WC predicts that a freestanding sheet of Sb2SeTe2 has a lowest optical phonon at the zone centre (negative if imaginary) of 49.64 cm⁻¹. When As2O3 (phase not stated) is measured, the refractive index is 1.755 (at 589 nm, 3-coordinate polymorph). DFT (PBEsol) gives As2O3 [P-3m1] a lowest optical phonon at the zone centre (negative if imaginary) of -221.3 cm⁻¹, a mean electronic relative permittivity of 11.17 and a long-wavelength refractive index (mean over directions) of 3.342. SevenNet-l3i5 (machine-learned potential) gives AlScLa2O6 [R-3] a lowest optical phonon at the zone centre (negative if imaginary) of 46.38 cm⁻¹. SevenNet-l3i5 (machine-learned potential) gives BiTlOSe [P4/mmm] a lowest optical phonon at the zone centre (negative if imaginary) of -356.9 cm⁻¹. DFT (PBEsol) predicts that HfSi5N8 [F-43m] has a lowest optical phonon at the zone centre (negative if imaginary) of 194.8 cm⁻¹, a mean electronic relative permittivity of 6.198, a long-wavelength refractive index (mean over directions) of 2.490 and a birefringence (extraordinary less ordinary index) of 0.000. DFT-LDA predicts that InAg [C2/m] (+3% biaxial strain in the (001) plane) has a lowest optical phonon at the zone centre (negative if imaginary) of 74.13 cm⁻¹. PET-MAD-S 1.6 (machine-learned potential) gives Pb3Sn [P-4m2] a lowest optical phonon at the zone centre (negative if imaginary) of 11.35 cm⁻¹. Tersoff (force field) predicts that ordered Ge0.125Si0.875 [Pmm2] (+1.5% shear strain between [100] and [010]) has a lowest optical phonon at the zone centre (negative if imaginary) of 136.8 cm⁻¹. DFT (PBEsol) predicts that NaAlSi [P4/nmm] (+1.5% biaxial strain in the (001) plane) has a lowest optical phonon at the zone centre (negative if imaginary) of 106.4 cm⁻¹. PET-OMat-S (machine-learned potential) predicts that Al2FeLa3O9 [P4/mmm] has a lowest optical phonon at the zone centre (negative if imaginary) of 71.54 cm⁻¹. MS2 predicts that a freestanding sheet of HfS2 (+3% biaxial strain in its plane) has a lowest optical phonon at the zone centre (negative if imaginary) of 132.5 cm⁻¹. MACE-MPA-0 (machine-learned potential) predicts that SnHfPb2O6 [P4mm] has a lowest optical phonon at the zone centre (negative if imaginary) of -49.33 cm⁻¹. SevenNet-0 (machine-learned potential) gives AlInO3 [C2/m] a lowest optical phonon at the zone centre (negative if imaginary) of -78.25 cm⁻¹. GFN1-xTB (tight binding) predicts that Al5PAs4 [I-4] (-3% biaxial strain in the (001) plane) has a lowest optical phonon at the zone centre (negative if imaginary) of 86.04 cm⁻¹. SevenNet-l3i5 (machine-learned potential) predicts that SnZnCdGeO6 [R3] has a lowest optical phonon at the zone centre (negative if imaginary) of 99.52 cm⁻¹. PET-OMat-S (machine-learned potential) predicts that Zr2Hf2CN3 [P-6m2] has a lowest optical phonon at the zone centre (negative if imaginary) of 61.57 cm⁻¹. SevenNet-l3i5 (machine-learned potential) gives As2TaNb3Ge4Sb2 [I4mm] a lowest optical phonon at the zone centre (negative if imaginary) of 51.15 cm⁻¹. PET-OMAD-S (machine-learned potential) predicts that zinc-blende Si0.5Ge0.5 (+1.2% biaxial strain in the (110) plane) has a lowest optical phonon at the zone centre (negative if imaginary) of 393.4 cm⁻¹. PET-OMat-S (machine-learned potential) gives NiPdPtCr [Cmmm] a lowest optical phonon at the zone centre (negative if imaginary) of 75.72 cm⁻¹. MACE-MPA-0 (machine-learned potential) predicts that Pd9PtFe2 [P4/mmm] has a lowest optical phonon at the zone centre (negative if imaginary) of 71.37 cm⁻¹. DFT (PBEsol) gives fluorite-type Sn2Pt [Fm-3m] (on the lattice of PtIn2) a lowest optical phonon at the zone centre (negative if imaginary) of 143.7 cm⁻¹. PET-OMat-S (machine-learned potential) gives AlCoPt [P3m1] a lowest optical phonon at the zone centre (negative if imaginary) of 86.73 cm⁻¹. PET-OMat-S (machine-learned potential) predicts that AgZr3 [Pm-3m] has a lowest optical phonon at the zone centre (negative if imaginary) of 104.7 cm⁻¹. PET-MAD-S 1.6 (machine-learned potential) predicts that SnGeSeTe [Pmm2] (+0.75% biaxial strain in the (001) plane) has a lowest optical phonon at the zone centre (negative if imaginary) of -42.95 cm⁻¹. DFT (PBEsol) gives chalcopyrite GaCuSe2 a lowest optical phonon at the zone centre (negative if imaginary) of 63.86 cm⁻¹. Tersoff (force field) gives ordered Si0.125Ge0.875 [Pmm2] a lowest optical phonon at the zone centre (negative if imaginary) of 109.7 cm⁻¹. Measurements on GaAl2N3 (alloy, P63mc) find a refractive index of 2.174 (film, in the basal plane, prism coupling at 632.8 nm). DFT (PBEsol) predicts that GaAl2N3 [P-3m1] (+2.4% biaxial strain in the (10-10) plane) has a lowest optical phonon at the zone centre (negative if imaginary) of 129.7 cm⁻¹, a mean electronic relative permittivity of 6.132 and a long-wavelength refractive index (mean over directions) of 2.476. DFT (PBE) gives ordered Sc0.75In0.25N [Pm-3m] a lowest optical phonon at the zone centre (negative if imaginary) of 156.2 cm⁻¹ and a birefringence (extraordinary less ordinary index) of 0.000. SevenNet-0 (machine-learned potential) predicts that Mo2WNb [Fm-3m] has a lowest optical phonon at the zone centre (negative if imaginary) of 57.80 cm⁻¹. MACE-MPA-0 (machine-learned potential) gives Ga2Mn2Ca [I4/mmm] a lowest optical phonon at the zone centre (negative if imaginary) of 111.6 cm⁻¹. DFT (PBE) predicts that Be2HgSeTe2 [I-4m2] has a lowest optical phonon at the zone centre (negative if imaginary) of 31.98 cm⁻¹. In the lab, ZnSiN2 (Pna21) shows a refractive index of 2.205 (film, at 676.4 nm, along c, TE max guided mode, assumed to be n_z). DFT (PBE) predicts that orthorhombic ZnSiN2 [Pna21] has a lowest optical phonon at the zone centre (negative if imaginary) of 136.9 cm⁻¹, a mean electronic relative permittivity of 5.145 and a long-wavelength refractive index (mean over directions) of 2.268.